formula	symmetry	case	theory	remark	V/N [Å3/atom]	measured
titanium(II) oxide	P$\bar{6}$2m	+1.5% isotropic strain within the (0001) plane	HSE12	-	10.2	unstrained TiO (Fm-3m): volume = 9.11 Å³/atom (diffraction)
Rb3K3Te2SSe3	R3	-	DFT-r2SCAN	-	39.4	-
CsSbCl6	R-3	+2.4% biaxial strain in the (0001) plane	DFT-PBEsol	-	31.4	-
V$_2$Se	P4/nmm	-	r²SCAN+D3(BJ)	-	15.5	-
La$_3$AlS$_6$	P3m1	-	DFT-HSE06	-	24.5	-
ordered PbS$_{0.75}$Te$_{0.25}$	C2/m	-	DFT-r2SCAN	-	28.5	-
Ga$_3$Al$_2$AsBi$_4$	Imm2	-	DFT-HSE06	-	30.0	-
TaNb$_2$CN$_2$	Amm2	-	PET-OMat-S (machine-learned potential)	-	11.2	-
RbK2ReO4	I-4	-	SevenNet-0 (machine-learned potential)	-	20.8	-
Sn$_3$ZnO$_4$	Amm2	-2% isotropic strain within the (001) plane	rVV10	-	18.0	-
NbPt$_2$	Fd$\bar{3}$m	-	HSE12	-	16.2	NbPt2 (Immm): volume = 15.60 Å³/atom (diffraction)
BaAu3In	I4mm	-	rev-vdW-DF2	-	25.6	-
PtCuAl	Ama2	-	DFT-HSE06	-	13.7	-
yttrium monotelluride	P4/nmm	-	HISS	-	28.8	YTe (Fm-3m): volume = 28.57 Å³/atom (diffraction)
tetragonal AISe	-	-	WC	-	28.0	volume = 27.27 Å³/atom (diffraction)
ordered Ga$_{0.2}$Al$_{0.8}$As$_{0.2}$Sb$_{0.8}$	R3m	+1.5% isotropic strain within the (0001) plane	DFT-HSE06	-	28.7	-
Zr3NbTi4Ge4	Amm2	-	HISS	-	17.4	-
Sc6As2PSe3	C2/m	+2.4% uniaxial strain along [100]	HSE03	-	20.2	-
CdBe$_4$S$_2$Se$_3$	Imm2	uniaxial [010] strain of +1.5%	SCAN+rVV10	-	17.9	-
ScInN2	P4/nmm	-	DFT-PBEsol	-	11.8	-
Ca$_3$CuSn$_2$	P4/mmm	-	r²SCAN+SOC	-	25.9	-
ordered RbVBr$_{2.5}$Cl$_{0.5}$	Amm2	-	MACE-MPA-0 (machine-learned potential)	not the ground state	31.8	-
manganese mononitride	P$\bar{6}$2m	-	DFT-HSE06	doubtful	10.8	-
ordered Ta$_{0.5}$Nb$_{0.5}$Mo$_4$	P$\bar{1}$	-	PET-MAD-S 1.6 (machine-learned potential)	-	16.2	-
plumbous oxide	P6$_3$/mmc	-	DFT-PBEsol	-	17.0	PbO (P4/nmm): volume = 19.64 Å³/atom (diffraction)
ordered HfSe$_2$Br$_{0.5}$Cl$_{1.5}$	P1	-	PET-OMAD-S+D3(BJ) (machine-learned potential)	-	23.4	-
trichromium silicide	Pm$\bar{3}$n	-3.6% isotropic strain within the (001) plane	revTPSS	-	10.5	unstrained Cr3Si (Pm-3n): volume = 11.81 Å³/atom (diffraction)
LiTlS	P4/nmm	-	DFT (LDA)	-	19.9	-
ordered In$_{0.5}$Ga$_{0.5}$S$_{0.75}$Te$_{0.25}$	Cm	-	rVV10	-	27.0	-
MgHfN$_2$	P3m1	-	DFT-PBEsol	-	12.3	-
Ca4MgTe2S3	Imm2	-	HISS	-	25.8	-
CaAl$_2$SeTe$_3$	P1	-	HISS+SOC	-	32.7	-